A zirconium atom occupying a tungsten lattice site in alpha-tungsten disilicide (1 in 9) was studied in DFT (PBE), where its DOS near EF (about ±0.4 eV) equals 0.209 states/eV per atom.
Within PBE+D3(BJ), a sheet of ordered AlTe0.5Se0.5 (R3m) (4 layers) is found to have a ⟨dNN⟩ of 2.549 Å, a thickness t measured between outermost atomic centres of 29.91 Å and a mean interlayer distance of 8.297 Å.
MgHg2Te3 (100) (I-4m2) (6.9 Å film) was studied in DFT (PBE) (remark: doubtful: it includes the strain energy of another functional's geometry), where its specific surface energy equals 0.19 J m⁻².
Within r2SCAN meta-GGA, a neutral carbon vacancy in CSi5 (P-6m2) (36-atom cell, C-rich) (remark: doubtful: a label or description may not fit the structure that was computed) is found to have a ΔEf of -0.14 eV.
The (11-20) surface of CaAgAs (P63/mmc) (6.6 Å film) was studied in r2SCAN meta-GGA, where its E_vac − E_VBM equals 4.52 eV.
Within DFT (PBE), LiPN2 (I-42d) is found to have an atomic volume of 9.5 Å3/atom. In experiments on it, the volume is 9.31 Å³/atom (diffraction).
The (100) surface of Sr2MgWO6 (I4/m) (5.6 Å film) was studied in DFT-LDA (remark: doubtful: it includes the strain energy of another functional's geometry), where its specific surface energy equals 1.43 J m⁻².
Within r2SCAN meta-GGA, elpasolite cesium silver antimony chloride is found to have a static εr of 11.6.
wurtzite zinc oxide (10-10) (P63mc) (5.7 Å film) was studied in PW91, where its E_vac − E_VBM equals 6.07 eV. Experimentally, the (10-10) surface of ZnO (P63mc) has an ionisation energy of 7.82 eV ((10-10) face).
Within DFT (PBEsol), a (10-10) slab of hafnium nitride (HfN) (P63/mmc) (5.5 Å film) is found to have a theoretical Eg of 0.00 eV. When bulk HfN (Fm-3m) is measured, the band gap is 0 eV (a metal, no gap).
CoAg (11-20) (P-6m2) (5.3 Å film) was studied in DFT (PBEsol), where its specific surface energy equals 1.34 J m⁻².
PtNi3Al4 (Cmmm) was studied in PET-OMat-S (machine-learned potential), where its lowest optical-branch frequency at the BZ center (negative for an imaginary mode) equals 87.03 cm^-1.
SnGe3 (Fmm2) was studied in GFN1-xTB (tight binding), where its atomic volume equals 27.3 Å3/atom.
The (010) surface of LiBO2 (P21/c) (4.4 Å film) was studied in r2SCAN meta-GGA (remark: doubtful: the cell's symmetry or starting geometry may have kept it from a lower structure), where its E_vac − E_VBM equals 7.78 eV.
CdBiS2Cl (Pnma) was studied in MACE-MPA-0+D3(BJ) (machine-learned potential), where its atomic volume equals 23.5 Å3/atom. As measured, CdBiS2Cl (Pnma) has a volume of 23.76 Å³/atom (293 K, diffraction).
In2NAs (11-20) (R3m) (3.9 Å film) was studied in PET-OMAD-S (machine-learned potential), where its specific surface energy equals 0.38 J m⁻².
Within r2SCAN meta-GGA, a scandium atom occupying a lutetium lattice site in B2 LuIr (Pm-3m) (12.5% Sc) is found to have a lattice parameter a of 3.328 Å, a mean distance between the dopant and its 8 nearest neighbours of 2.848 Å and a relative change in volume per atom of -1.289 %.
ordered Hf0.5Ti0.5N (10-10) (P-3m1) (8.0 Å film) was studied in DFT (PBE), where its electron work function equals 4.02 eV.
Within PW91, AgSe (110) (F-43m) (14.8 Å film) is found to have an electron work function of 5.83 eV.
Within DFT-LDA, ordered In0.5Ga0.5Sb (100) (Pmn21) (4.4 Å film) is found to have a theoretical Eg of 1.21 eV. In the lab, bulk In0.5Ga0.5Sb (alloy, F-43m) shows a band gap of 0.34 eV.
Within DFT (PBEsol), a neutral scandium self-interstitial in ordered ScIn0.5Ga0.5O3 (R3) (40-atom cell, from the pure elements) is found to have a ΔEf of 1.06 eV.
InScO3 (P3m1) was studied in r2SCAN meta-GGA, where its lattice parameter a equals 3.383 Å, its c equals 5.963 Å, its mass density equals 5.836 g/cm^3, its ⟨dNN⟩ equals 2.120 Å and its smallest interatomic separation equals 2.001 Å.
Within r2SCAN meta-GGA, a titanium atom occupying a tantalum lattice site in TaWMoP3 (P3m1) (1 in 4) is found to have a lattice parameter a of 3.252 Å, a c of 9.710 Å, a mean distance between the dopant and its 6 nearest neighbours of 2.508 Å and a relative change in volume per atom of -0.347 %.
CoPd (100) (C2/m) (4.4 Å film) was studied in DFT (PBE), where its ⟨dNN⟩ equals 2.476 Å, its film thickness (nucleus to nucleus) equals 2.300 Å and its smallest interatomic separation equals 2.391 Å.
silicon-I (001) (21.7 Å film, hydrogen-capped) was studied in rSCAN, where its E_vac − E_VBM equals 4.99 eV.
Within PET-OMat-S (machine-learned potential), ordered Sn0.0625Ge0.0625Si0.875 (Cm) is found to have a bulk modulus of 80 GPa.
A (001) slab of vanadium(II) fluoride (VF2) (P42/mnm) (8.1 Å film) was studied in DFT (PBEsol), where its largest atomic spin magnetic moment equals 2.212 Bohr magnetons.
A neutral Al vacancy (site 5 of 5) in WMoAl10 (P312) (36-atom cell, from the pure elements) was studied in DFT (PBE) (remark: doubtful: it includes the strain energy of another functional's geometry), where its ΔEf equals 1.99 eV.
Within HSE06 hybrid DFT, A7 P (R-3m) is found to have a theoretical Eg of 0.00 eV. When P (black phosphorus) is measured, the band gap is 0.3 eV (layered).
Within PET-OMAD-S (machine-learned potential), GeBiSbTe4 (R3m) (remark: doubtful: it includes the strain energy of another functional's geometry) is found to have a heat of formation of -0.15 eV per atom.
A neutral gallium antisite on the antimony site (next to 6 Li and 5 Zn) in Li2Zn2GaSb (Pm) (36-atom cell, from the pure elements) was studied in DFT (PBE), where its ΔEf equals 0.42 eV.
Within RPBE, layered hexagonal aluminum nitride (P63/mmc) is found to have a theoretical Eg of 3.45 eV. Measurements on AlN (wurtzite, P63mc) find a band gap of 6.02 eV (298 K).